| Crystal | Symmetry | Functional | Remark | Result | lab value |
|---|---|---|---|---|---|
| monolayer MoSTe stacked on monolayer MoTe2 | - | r²SCAN+rVV10 with HSE06 band edges | - | electron barrier from the lower sheet into the upper 0.413 eV | - |
| hexagonal Ti2InN (0001)/orthorhombic Zn2SnO4 (101) [spinel (111)] stack | - | r²SCAN+rVV10 with HSE06 band edges | this method failed a lab check: a barrier's change between two metals on one substrate | electron barrier -0.560 eV; hole barrier 3.38 eV | - |
| cubic Fe4N (100)/PbFCl-type NdSF (001) | - | r²SCAN+rVV10 | - | shortest distance across 2.42 Å; interface dipole -0.706 eV | - |
| trigonal MgBe2N2 (10-11)/cubic BaSnO3 (100) heterojunction | - | r²SCAN+rVV10 with HSE06 band edges | - | valence offset (film less substrate) 2.13 eV; conduction offset (film less substrate) 4.98 eV | - |
| cubic HfC (100)/monoclinic HfZrO4 (001) [ferroelectric hafnia (100)] stack | - | r²SCAN+rVV10 with HSE06 band edges | this method failed a lab check: a barrier's change between two metals on one substrate | electron barrier 2.15 eV; hole barrier 3.57 eV | - |
| trigonal Hf2N2S (0001)/hexagonal MoTe2 (0001) heterojunction | - | r²SCAN+rVV10 with HSE06 band edges | - | valence offset (film less substrate) -0.0849 eV; conduction offset (film less substrate) 0.456 eV | - |
| Hf3Ti on amorphous Al2O3 | - | r2SCAN | a learned potential made the glass; this method failed a lab check: effective work function on HfO₂ | effective work function 3.68 eV | - |
| monoclinic As2Se3 (010)/rhombohedral BaTiF6 (01-12) | - | r²SCAN+rVV10 | - | work of separation 0.206 J/m²; shortest distance across 2.84 Å; interface dipole 0.0262 eV | - |
| tetragonal MnAl (001)/monoclinic Ni3Sn4 (001) | - | r²SCAN+rVV10 | - | work of separation 3.25 J/m²; shortest distance across 2.56 Å; contact potential -0.616 eV | - |
| AlSiCN | P3m1 | G0W0 from r²SCAN | - | calculated least direct gap by G0W0 with spin-orbit coupling 1.94 eV; calculated excess of the least direct gap over the band gap by G0W0 with spin-orbit coupling 0.00 eV | - |
| F-43m GaAs(110) on P21/c La2Si2O7(011) | - | r²SCAN+rVV10 | - | work of separation 0.634 J/m²; shortest distance across 1.94 Å; interface dipole 2.36 eV | - |
| Bi4Se3S3 (010) | Pmc21 | r²SCAN+D4 | - | surface energy 0.44 J/m2 | - |
| PtSi/AlGaSb2 (110) metal-semiconductor junction | - | r²SCAN with HSE06 band edges | this method failed a lab check: a barrier's change between two contacts on one III–V crystal; this method failed a lab check: a barrier's change between two nitrides or other such compounds on Si or Ge | electron barrier 0.429 eV; hole barrier 0.419 eV | - |
| cubic LaZn (100)/rhombohedral BaTiF6 (10-10) stack | - | r²SCAN+rVV10 with HSE06 band edges | this method failed a lab check: a barrier's change between two metals on one substrate | electron barrier 0.475 eV; hole barrier 6.16 eV | - |
| tetragonal Mo5Si3 (110)/α-Al (111) | - | r²SCAN+rVV10 | - | work of separation 3.53 J/m²; shortest distance across 2.60 Å; contact potential 0.380 eV | - |
| cubic BaO (100)/cubic AlP (100) | - | r²SCAN+rVV10 | - | work of separation 1.66 J/m²; shortest distance across 1.78 Å; interface dipole -3.72 eV | - |
| In0.0625Al0.8125Ga0.125As0.9375Sb0.0625/GaAs grown on GaAs(001) | - | HSE06+SOC | - | electron barrier from the first layer into the second -0.157 eV; hole barrier from the first layer into the second -0.309 eV; calculated first layer's gap 1.77 eV; calculated second layer's gap 1.30 eV | - |
| Pm-3n Mo3Ge(100) on Pnma Sb2S3(100) | - | r²SCAN+rVV10 | - | shortest distance across 2.35 Å; interface dipole -0.632 eV | - |
| fcc Pd (100)/orthorhombic Bi2GeO5 (100), lattice match 2 | - | r²SCAN+rVV10 | this method failed a lab check: work of separation | work of separation 1.57 J/m² | - |
| ZrSi2/InGaP2 (110) metal-semiconductor junction | - | r²SCAN with HSE06 band edges | this method failed a lab check: a barrier's change between two contacts on one III–V crystal; this method failed a lab check: a barrier's change between two nitrides or other such compounds on Si or Ge | electron barrier 0.703 eV; hole barrier 1.03 eV | - |
| Pnma Ir2Si(010) on P-4m2 InGaSb2(100) [zincblende (110)] | - | r²SCAN+rVV10 with HSE06 band edges | this method failed a lab check: a barrier's change between two metals on one substrate | electron barrier -0.336 eV; hole barrier 0.449 eV | - |
| rock-salt TbN (100)/orthorhombic GeS (100), lattice match 2 | - | r²SCAN+rVV10 | - | work of separation 0.915 J/m²; shortest distance across 2.05 Å; interface dipole -1.72 eV | - |
| L21 Co2FeGa (100)/cubic PtP2 (100) | - | r²SCAN+rVV10 | this method failed a lab check: work of separation | work of separation 3.93 J/m² | - |
| CuGePSe | R3m | r2SCAN | - | volume 20.3 Å³/atom | - |
| P6222 TaGe2(10-11) on P2/c YTaO4(001) | - | r²SCAN+rVV10 with HSE06 band edges | this method failed a lab check: a barrier's change between two metals on one substrate | electron barrier 1.79 eV; hole barrier 3.85 eV | - |
| Si2C2H3Cl5 | P-1 | r2SCAN | - | volume 20.2 Å³/atom | volume 18.94 Å³/atom (293 K, diffraction) |
| tetragonal TiAl3 (001)/monoclinic Cu2GeS3 (010) stack, lattice match 2 | - | r²SCAN+rVV10 with HSE06 band edges | this method failed a lab check: a barrier's change between two metals on one substrate | electron barrier 0.292 eV; hole barrier 0.938 eV | - |
| rutile IrO2 (110)/tetragonal SnO2 (100) | - | r²SCAN+rVV10 | - | shortest distance across 2.06 Å; interface dipole -0.744 eV | - |
| IrMo gate electrode on a-HfO2 | - | r²SCAN with HSE06 band edges | a learned potential made the glass; doubtful | hole barrier 3.64 eV | - |
| L12 NbRh3 (111)/fcc Rh (111) | - | r²SCAN+rVV10 | - | work of separation 5.46 J/m²; shortest distance across 2.68 Å; contact potential -0.0652 eV | - |
| bcc Nb (100)/hexagonal Si3N4 (10-10) stack, lattice match 3 | - | r²SCAN+rVV10 with HSE06 band edges | this method failed a lab check: a barrier's change between two metals on one substrate | electron barrier 3.06 eV; hole barrier 2.73 eV | - |
| α-GaGeTe (0001)/triclinic Bi4O7 (010) | - | r²SCAN+rVV10 | - | work of separation 0.209 J/m²; shortest distance across 3.74 Å; interface dipole 0.0134 eV | - |